{"compound": "tetragonal BaO2", "space_group": "I4/mmm, No. 139", "system": "uniaxially strained by -0.75% along [001]", "method": "PBEsol", "volume per atom [Å³ per atom]": 16.0, "lab value": "unstrained BaO2 (I4/mmm): volume = 16.33 Å³/atom (diffraction)"}
{"compound": "Pb4SSe2Te", "space_group": "R3m, No. 160", "system": "-1.5% (11-20) biaxial strain", "method": "GFN1-xTB (tight binding)", "volume per atom [Å³ per atom]": 25.8}
{"compound": "MgY2Al", "space_group": "Immm", "method": "PBEsol", "volume per atom [Å³ per atom]": 24.2}
{"compound": "D019 Fe3Sn", "method": "r2SCAN+rVV10", "volume per atom [Å³ per atom]": 14.0, "lab value": "volume = 13.98 Å³/atom (diffraction)"}
{"compound": "Ni2Bi", "space_group": "Fd-3m, No. 227", "method": "HSE06", "volume per atom [Å³ per atom]": 15.5}
{"compound": "Zr6InZn", "space_group": "Pm-3, No. 200", "method": "rev-vdW-DF2", "volume per atom [Å³ per atom]": 21.2}
{"compound": "Ca2LaTaO6", "space_group": "R-3", "system": "at 10 GPa", "method": "r2SCAN+SOC", "volume per atom [Å³ per atom]": 13.5}
{"compound": "Sc2SSe2", "space_group": "Immm, No. 71", "system": "under 3 GPa", "method": "mBEEF", "volume per atom [Å³ per atom]": 22.6}
{"compound": "Ca3Ga2As4", "space_group": "C2/c, No. 15", "method": "PET-OMat-S (machine-learned potential)", "volume per atom [Å³ per atom]": 24.9}
{"compound": "BiNbO4", "space_group": "Cmc21, No. 36", "method": "rVV10", "volume per atom [Å³ per atom]": 14.2, "lab value": "BiNbO4 (P-1): volume = 13.55 Å³/atom (diffraction)"}
{"compound": "ZrTaGaC", "space_group": "P-3m1, No. 164", "method": "r²SCAN", "volume per atom [Å³ per atom]": 15.5}
{"compound": "Lu2O2Se", "space_group": "P-3m1", "method": "r²SCAN", "volume per atom [Å³ per atom]": 16.2}
{"compound": "Ni2AuSn2", "space_group": "P3m1", "system": "at 6 GPa", "method": "PBEsol", "volume per atom [Å³ per atom]": 16.0}
{"compound": "BiSbSeTe2", "space_group": "P2/m, No. 10", "method": "PBEsol+D3(BJ)", "volume per atom [Å³ per atom]": 29.1}
{"compound": "InAlO3", "space_group": "R3m, No. 160", "system": "uniaxially strained by +1.5% along [11-20]", "method": "PET-OMAD-S (machine-learned potential)", "volume per atom [Å³ per atom]": 11.0}
{"compound": "RbMgTeI", "space_group": "P3m1, No. 156", "method": "PBEsol", "volume per atom [Å³ per atom]": 39.4}
{"compound": "InAu2Bi", "space_group": "Pm", "system": "at 8 GPa", "method": "HSE06", "remark": "doubtful: it relaxed to a cell whose proportions differ from the given one's by over 8%", "volume per atom [Å³ per atom]": 21.1}
{"compound": "CdZnGe2Bi4", "space_group": "I-4, No. 82", "method": "optPBE-vdW", "volume per atom [Å³ per atom]": 35.0}
{"compound": "Sn2GeSi", "space_group": "P3m1, No. 156", "system": "+1.5% (11-20) biaxial strain", "method": "PBEsol", "volume per atom [Å³ per atom]": 28.0}
{"compound": "WMo3", "space_group": "Immm, No. 71", "method": "PET-OMAD-S (machine-learned potential)", "volume per atom [Å³ per atom]": 15.4}
{"compound": "PtRh2Zn", "space_group": "Cmmm, No. 65", "method": "MACE-MPA-0 (machine-learned potential)", "volume per atom [Å³ per atom]": 14.5}
{"compound": "Ge3Ga3Sb3SeS2", "space_group": "P31m, No. 157", "system": "uniaxially strained by -2% along [11-20]", "method": "MACE-MPA-0+D3(BJ) (machine-learned potential)", "volume per atom [Å³ per atom]": 26.4}
{"compound": "NaMgAsO4", "space_group": "I-4, No. 82", "system": "under 10 GPa", "method": "PBEsol", "volume per atom [Å³ per atom]": 12.7}
{"compound": "MgLiCuZn", "space_group": "F-43m, No. 216", "method": "vdW-DF3-opt1", "volume per atom [Å³ per atom]": 14.6}